## tetragonal YHfN₂ in P4/mmm, on the lattice of LaHfN2
LDA (VWN) results
density of states within about 0.2 eV of the Fermi level: 0.240 states/eV per atom
mean Fermi velocity: 8.350 10⁵ m/s

## monoclinic ordered Ge₀.₂₅Si₀.₇₅ in Cm, -3% biaxial strain in the (001) plane
GFN1-xTB (tight binding) results
volume: 21.6 Å³ per atom

## rhombohedral Li₂Pd₃SN₈ in R3̄m
r2SCAN meta-GGA results
remark: doubtful: it includes the strain energy of another functional's geometry
formation energy: 0.82 eV per atom

## triclinic ScAlB₂N₄ in P1, P1 order with 67% unlike pairs
optB86b-vdW results
remark: doubtful: it includes the strain energy of another functional's geometry
formation energy: -1.37 eV per atom

## trigonal MoSnSi in P3₂12, -2% biaxial strain in the (0001) plane
MACE-MPA-0 (machine-learned potential) results
lowest optical phonon at the zone centre (negative if imaginary): 76.00 cm⁻¹

## trigonal InAlAsSb in P3m1, -0.5% uniaxial strain along [11-20]
DFT (PBEsol) results
volume: 28.4 Å³ per atom

## TiHf2NbSi4 in Pmmm, +0.8% biaxial strain in the (100) plane
DFT (PBEsol) results
lattice constant a: 3.683 Å
lattice constant b: 4.575 Å
lattice constant c: 7.610 Å
density: 7.901 g/cm³
mean distance to the nearest neighbour: 2.621 Å
shortest distance from Si to its first shell of neighbours: 2.580 Å

## tetragonal yttrium sesquioxide in P4̄2₁c, +2.4% biaxial strain in the (110) plane
DFT (PBE) results
calculated smallest direct gap: 3.455 eV
experiment: unstrained Y2O3 (Ia-3): band gap = 5.5 eV

## tetragonal InGaAl₂N₄ in P4̄m2
AM05 results
volume: 11.9 Å³ per atom

## rhombohedral GaAl₆As₇ in R3m
MACE-MPA-0+D3(BJ) (machine-learned potential) results
volume: 22.8 Å³ per atom

## PtSe2, sheet, on the lattice of HfSe2
DFT (PBE) results
mean distance to the nearest neighbour: 2.535 Å
height between the outermost atoms: 2.591 Å
mean distance from the Pt site to its 6 nearest neighbours: 2.535 Å

## ilmenite-type MnNiO₃, -2.4% biaxial strain in the (11-20) plane, other dimensions held
PBE+U results
remark: doubtful
electron effective mass: 2.76 electron masses

## TiO2-II in Pbcn, +3% biaxial strain in the (010) plane
PET-MAD-S 1.6 (machine-learned potential) results
volume: 10.6 Å³ per atom
experiment: unstrained TiO2 (P42/mnm): volume = 10.40 Å³/atom (diffraction)

## monoclinic In₆P₅Sb in Cm, +1% uniaxial strain along [100], other dimensions held
PET-OMAD-S (machine-learned potential) results
energy relative to the unstrained cell: 0.724 meV/atom
uniaxial stress, positive in tension: 0.864 GPa

## cubic cupric selenide in Fm3̄m
DFT (PBEsol) results
remark: doubtful: it includes the strain energy of another functional's geometry
formation energy: -0.08 eV per atom
experiment: CuSe (P63/mmc): formation enthalpy = -39.6 kJ/mol (at 298 K, by calorimetry)

## tausonite (strontium titanium trioxide)
PBE+U results
calculated smallest direct gap: 2.614 eV
experiment: smallest direct gap = 3.75 eV (cubic perovskite)

## orthorhombic In₂AlSb₃ in Imm2
DFT (PBEsol) results
volume: 32.6 Å³ per atom

## tetragonal EuNi₂As₂ in I4/mmm, -0.8% biaxial strain in the (001) plane
SevenNet-l3i5 (machine-learned potential) results
volume: 17.0 Å³ per atom

## RbBSe3 in P21/c, +1.6% biaxial strain in the (100) plane, other dimensions held
r2SCAN meta-GGA results
mean distance to the nearest neighbour: 2.363 Å
shortest distance from Se to its first shell of neighbours: 2.051 Å
longest distance from Se to its first shell of neighbours: 2.091 Å

## trigonal GaGe₂SbSe₅ in P3m1
DFT-LDA results
calculated band gap: 0.00 eV

## orthorhombic Sn₂CuO₃ in Cmm2
PBE+D3(BJ) results
lattice constant a: 5.421 Å
lattice constant b: 16.26 Å
lattice constant c: 4.502 Å
density: 5.842 g/cm³
mean distance to the nearest neighbour: 2.048 Å

## rock-salt LaSb in Fm-3m
TPSS results
volume: 34.8 Å³ per atom
experiment: volume = 34.35 Å³/atom (diffraction)

## hexagonal MoWP₂I₂ in P6̄m2, at 3 GPa
DFT-LDA results
density of states within about 0.2 eV of the Fermi level: 0.609 states/eV per atom

## trigonal tin dibromide in P3̄m1
DFT-LDA results
elastic constant C33: 25.14 GPa
elastic constant C44: 10.00 GPa
Poisson's ratio (Hill average): 0.303

## cubic ZrNbFe₄ in F4̄3m
DFT (PBE) results
magnetic moment: 0.94 μB per atom

## tetragonal anhydrous lithium hydroxide in P4/nmm, +0.75% uniaxial strain along [100]
HSE06@PBE results
calculated band gap: 6.13 eV

## rhombohedral Y₂InGaO₆ in R3, at 12 GPa
LAK results
calculated band gap: 3.85 eV

## orthorhombic FeNiB₂ in Amm2
WC results
density of states within about 0.2 eV of the Fermi level: 0.448 states/eV per atom
mean Fermi velocity: 3.059 10⁵ m/s
spin polarisation near the Fermi level: 6.59 %
largest spin moment on one atom: 0.948 μB

## orthorhombic CdZn₅O₆ in Pmm2, +2.4% biaxial strain in the (001) plane, other dimensions held
DFT (PBEsol) results
hole mass (harmonic mean over directions): 0.242 m_e

## tetragonal GdTc₄Al₈ in I4/mmm
PBE+U results
volume: 16.4 Å³ per atom

## tetragonal NbZr₂TiO₈ in P4̄m2
DFT (PBEsol) results
remark: doubtful
density of states within about 0.4 eV of the Fermi level: 0.305 states/eV per atom
spin polarisation near the Fermi level: 34.71 %

## bcc elemental iron
DFT (PBE) results
density of states within about 0.2 eV of the Fermi level: 0.958 states/eV per atom
mean Fermi velocity: 3.874 10⁵ m/s
spin polarisation near the Fermi level: 44.47 %
shear modulus (Hill average): 80.61 GPa
Young's modulus (Hill average): 211.6 GPa
elastic constant C11: 271.6 GPa
experiment: shear modulus = 80 GPa (average value for common material), Young's modulus = 205 GPa (polycrystal, mean of compiled measurements), C11 = 228 GPa (single crystal, 298 K, adiabatic)